ErRhIn5 (P4/mmm): calculated and measured properties

### Lattice constant c
| source | value | notes |
|---|---|---|
| DFT (PBEsol) | 7.406 Å | calculated |
| lab | 7.377 Å | single crystal, single-crystal X-ray diffraction |

### Lattice constant a
| source | value | notes |
|---|---|---|
| DFT (PBEsol) | 4.58 Å | calculated |
| lab | 4.585 Å | single crystal, single-crystal X-ray diffraction |